DFT results

| compound | space group | system | experimental value | functional | remark | result |
|---|---|---|---|---|---|---|
| TiTaNbAl5 | P4/mmm | - | - | r²SCAN | - | formation energy per atom -0.39 eV/atom |
| HfNbC2 | P-6m2, #187 | - | - | r²SCAN | without LO-TO splitting | ω_max(Γ) 682 cm-1 |
| B2 NiAl | Pm-3m, #221 | at 5 GPa | NiAl (Pm-3m) at ambient pressure: C44 = 112.1 GPa (single crystal); NiAl (CsCl type (B2), Pm-3m) at ambient pressure: Poisson's ratio = 0.31 | PBEsol | - | elastic modulus C44 141.3 GPa; Poisson's ratio ν_H in the Hill approximation 0.310; longitudinal acoustic velocity (polycrystalline average) 7.046 km s⁻¹; aggregate shear-wave velocity V_S 3.698 km s⁻¹; Debye temperature from elastic constants 547.1 K |
| ScPd | Pm-3m | - | - | LDA | - | density of states within about 0.4 eV of the Fermi energy 0.718 states/eV per atom |
| D03 Ta3W | - | - | - | LDA | - | volume per atom 16.5 Å3/atom |
| TiW3 | Cmmm | - | - | r²SCAN | - | density of states within about 0.2 eV of the Fermi energy 0.704 states/eV per atom; ⟨v_F⟩ 4.911 10⁵ m/s; direction-averaged Drude plasma frequency 6.305 eV; ρ_0λ averaged over transport directions 8.249 10⁻¹⁶ Ω m² |
| ordered Mg0.5Zn0.5S0.5Se0.5 | P3m1, #156 | -1% biaxial strain in the (0001) plane | - | PBEsol | - | aggregate shear-wave velocity V_S 2.368 km s⁻¹; Debye temperature from elastic constants 282.4 K |
| zinc-blende CdS | F-43m | - | band gap = 2.42 eV (sphalerite, 298 K) | GW (G0W0 from PBE) | - | calculated band gap E_g 1.98 eV |
| L10 NiCu | P4/mmm | - | - | PBEsol | - | minimum optical phonon frequency ω_min at the Γ point (imaginary modes negative) 201.5 cm-1; e-ph resistivity at 300 K (I ∥ ab) 3.882 uOhm cm; c-axis electron-phonon resistivity at 300 K 4.185 uOhm cm; λ 0.122; average distance an electron travels between collisions at 300 K 19.45 nm |
| YGaN2 | P-4m2, #115 | - | - | PBEsol | - | minimum optical phonon frequency ω_min at the Γ point (imaginary modes negative) 161.8 cm-1; ε_∞ (isotropic average) 7.180; n_∞ (orientational average) 2.679 |
| K4BeAs2 | R-3m, #166 | - | volume = 34.33 Å³/atom (diffraction) | PET-OMat-S (machine-learned potential) | - | volume per atom 35.1 Å3/atom |
| rhombohedral BaTiO3 | R3m, #160 | +1% biaxial strain in the (0001) plane | - | PBEsol | - | E_strained − E_unstrained 2.434 meV atom⁻¹; average in-plane stress (σ_xx + σ_yy)/2 (tensile > 0) 3.127 GPa |
| InGa2N3 | P3m1, #156 | - | - | PBEsol | without LO-TO splitting | ω_max(Γ) 693 cm-1 |
| AgIr | P4/mmm | - | - | vdW-DF-cx | - | net spin moment 0.11 μB per atom |
| ordered Zr0.75Ti0.25C | Pm-3m, #221 | - | - | PET-OMAD-S (machine-learned potential) | - | aggregate shear-wave velocity V_S 4.786 km s⁻¹; Debye temperature from elastic constants 687.4 K |
| ordered GaSb0.5P0.5 | P-4m2, #115 | - | - | PET-OMAD-S (machine-learned potential) | - | volume per atom 24.0 Å3/atom |
| Ti2AlN | P63/mmc, #194 | -0.5% biaxial strain in the (0001) plane | - | PBE | - | density of states within about 0.2 eV of the Fermi energy 0.473 states/eV per atom; E_strained − E_unstrained 0.775 meV atom⁻¹; average in-plane stress (σ_xx + σ_yy)/2 (tensile > 0) -1.664 GPa |
| KTaO3 | Pm-3m, #221 | -1.2% biaxial strain in the (001) plane | unstrained KTaO3 (perovskite, Pm-3m): electron mass = 0.8 m_e (density-of-states, Seebeck coefficient) | WC | - | conduction-band effective mass 0.39 m0 |
| α-GeTe | R3m | +2% biaxial strain in the (0001) plane, other dimensions held | - | PBE | - | E_strained − E_unstrained 6.531 meV atom⁻¹; average in-plane stress (σ_xx + σ_yy)/2 (tensile > 0) 1.951 GPa |
| BN | P-6m2, #187 | -3% biaxial strain in the (0001) plane | - | LDA | - | E_strained − E_unstrained 59.82 meV atom⁻¹; average in-plane stress (σ_xx + σ_yy)/2 (tensile > 0) -39.56 GPa |
| InGaN2 | P3m1 | -3% biaxial strain in the (0001) plane, other dimensions held | - | PBEsol | - | E_strained − E_unstrained 30.47 meV atom⁻¹; average in-plane stress (σ_xx + σ_yy)/2 (tensile > 0) -12.27 GPa |
| V | Im-3m | at 16 GPa | V (Im-3m) at ambient pressure: plasma energy = 4.92 eV (from infrared Drude fit, optical) | LDA | - | density of states within about 0.2 eV of the Fermi energy 1.556 states/eV per atom; ⟨v_F⟩ 4.540 10⁵ m/s; direction-averaged Drude plasma frequency 9.384 eV; ρ_0λ averaged over transport directions 3.059 10⁻¹⁶ Ω m² |
| ordered In0.5Al0.5P | P3m1, #156 | -1.6% biaxial strain in the (0001) plane | In0.5Al0.5P (alloy, F-43m): smallest direct gap = 2.61 eV (film, 6e+17 carriers per cm³, p-type cladding layer in laser structure, photoreflectance) | PBEsol | - | calculated direct gap E_g,dir 1.512 eV |
| LiF | - | +1% biaxial strain in the (111) plane, other dimensions held | - | PBEsol+D3(BJ) | - | conduction-band effective mass 0.87 m0 |
| ZnSiN2 | R-3m, #166 | -1% biaxial strain in the (11-20) plane | - | PBEsol | - | longitudinal acoustic velocity (polycrystalline average) 8.722 km s⁻¹; aggregate shear-wave velocity V_S 4.816 km s⁻¹; Debye temperature from elastic constants 786.0 K |
| half-Heusler LiZnAs | F-43m | - | - | LDA | - | formation energy per atom -0.52 eV/atom |
| D022 TiAl3 | - | +2% uniaxial strain along [110] | unstrained TiAl3 (phase not stated): band gap = 0 eV (metallic, no gap) | PBEsol | - | calculated band gap E_g 0.00 eV |
| B2 ScAg | Pm-3m | - | - | r²SCAN | doubtful | ⟨v_F⟩ 5.260 10⁵ m/s |
| rock-salt NbC | - | -1.2% uniaxial strain along [110] | unstrained NbC (Fm-3m): zone-centre TO phonon = 17 THz (zone-centre optical mode, TO and LO not distinguished) | PET-OMAD-S (machine-learned potential) | without LO-TO splitting | ω_max(Γ) 530 cm-1 |
| LiBC | P63/mmc, #194 | -0.5% uniaxial strain along [1-100] | - | PBE | - | volume per atom 7.6 Å3/atom |
| AuCu3-type YSn3 | - | - | Debye temperature = 210 K (calorimetric) | PBEsol | - | Poisson's ratio ν_H in the Hill approximation 0.353; longitudinal acoustic velocity (polycrystalline average) 3.564 km s⁻¹; aggregate shear-wave velocity V_S 1.698 km s⁻¹; Debye temperature from elastic constants 194.3 K |
| antifluorite Na2Te | - | - | - | PBEsol | - | directional harmonic mean hole mass ⟨1/m_h*⟩⁻¹ 0.617 m0; Voigt–Reuss–Hill shear modulus 11.56 GPa; Young's modulus (Voigt–Reuss–Hill average) 29.13 GPa; elastic modulus C11 34.35 GPa; elastic modulus C12 13.13 GPa |